First-principles data

Calculations on wurtzite CdS (P63mc) with PBE+D4 (remark: without LO-TO splitting) yield a maximum zone-center phonon frequency (no LO-TO splitting) of 295 cm⁻¹. Experimentally, CdS (F-43m) has a highest zone-centre phonon of 246 cm⁻¹ (film, 4.1 nm, 100 K, in situ resonant Raman).

With PBE, we obtain for Pr2Ni12As7 (P-6) an E_form of -0.52 eV/atom.

Calculations on GaAgSeTe (P3m1) with PBE+D3(BJ) yield a V/N of 27.9 Å^3/atom.

Calculations on HfSi2O6 (C222) with r2SCAN yield a calculated Eg of 5.52 eV.